Simulation summary

| Formula | Space group | Case | Functional | Calculated energy band gap [eV] | experimental value |
|---|---|---|---|---|---|
| SrO₂ (strontium dioxide) | C2/c, monoclinic | at p = 5 GPa | HSE06 hybrid DFT | 4.62 | - |
| ZrRu₂N₃ | P4/mmm, tetragonal | - | WC | 0.00 | - |
| YCuSe₂ | R-3m, rhombohedral | - | DSH | 3.34 | - |
| AuIn5S4Se4 | P-42m | - | DD-r²SCANH | 1.12 | - |
| YCuOSe | P4/nmm | - | r2SCAN meta-GGA | 1.77 | optical gap = 2.58 eV (polycrystal, bulk) |
| BaSrPb₂O₆ | Imm2, orthorhombic | - | PBEsol+D3(BJ) | 0.37 | - |
| NbIrZn | P-6m2, hexagonal | - | HISS | 0.00 | - |
| PtPdTe₄ | P2₁/c, monoclinic | - | HSE06 hybrid DFT | 0.00 | - |
| Mg₂Hg₂Se₃Te | P3m1, trigonal | (0001)-plane biaxial strain: -1% | HSEsol | 0.80 | - |
| InTaO₄ (indium orthotantalate) | Cmmm, orthorhombic | - | HSE06 hybrid DFT | 4.08 | - |
| PdIrGe₂ | Pmc2₁, orthorhombic | - | PBEsol+DMFT | 0.00 | - |
| YPd₇ | Fm-3m, cubic | - | HSE06 hybrid DFT | 0.00 | - |
| In3GaAs3Sb | Pm | - | DFT (PBEsol) | 0.00 | - |
| HfZr₂MoN₄ | P-6m2, hexagonal | - | HSEsol | 0.00 | - |
| Sc₅Co₄Ni | P4/mmm, tetragonal | +0.8% [100] uniaxial strain | DFT-LDA | 0.00 | - |
| WPt₂ | Immm, orthorhombic | under biaxial strain of +3% in the (001) plane, other dimensions fixed | HSE12 | 0.00 | - |
| CsCaSbCl6 | P312 | - | r2SCAN meta-GGA | 3.89 | - |
| Ta₅V | Cmmm, orthorhombic | (010)-plane biaxial strain: +1.5% | HSE06 hybrid DFT | 0.00 | - |
| YWN₃ | R3c, rhombohedral | - | DFT (PBEsol) | 1.52 | - |
| Sn₃O₄ (tritin tetraoxide) | P2₁/c, monoclinic | -1% [001] uniaxial strain | r²SCAN+rVV10 | 2.11 | Sn3O4 (P21/c): band gap = 2.46 eV (powder, nanostructure, UV-vis diffuse reflectance) |
| AgCd₂InS₄ | I-42m, tetragonal | at p = 3 GPa | GW (G0W0 from HSE06) | 2.06 | - |
| half-Heusler ZrRhSb | - | (110)-plane biaxial strain: +1% | DD-RSH-CAM | 1.23 | - |
| AgAuCuSbS₄ | P222, orthorhombic | - | r2SCAN meta-GGA | 0.86 | - |
| Zn2LaCu | F-43m | - | rMGGAC | 0.00 | - |
| LaCu₂HgSi | I4mm, tetragonal | in the LaZn₂HgSi lattice | HSE06 hybrid DFT | 0.00 | - |
| W2TaVC2 | Cm | - | r²SCAN+SOC | 0.00 | - |
| Co₄Si | I4/m, tetragonal | -1.5% [001] uniaxial strain | r2SCAN meta-GGA | 0.00 | - |
| ScAg₂Si₂ | I4/mmm, tetragonal | in the EuAg₂Si₂ lattice | DFT (PBEsol) | 0.00 | - |
| Cr7Ge | Pm-3 | - | HISS | 0.00 | - |
| Hf₃RuIn₂ | P4/mmm, tetragonal | - | HSE06 hybrid DFT | 0.00 | - |
| CuAu-I-type MnPd | - | -0.75% [110] uniaxial strain | HSE06 hybrid DFT | 0.00 | - |
| RuAsP | Pmn2₁, orthorhombic | (001)-plane biaxial strain: +1% | PBEsol+DMFT | 0.56 | unstrained RuAsP (phase not stated): band gap = 0.8 eV |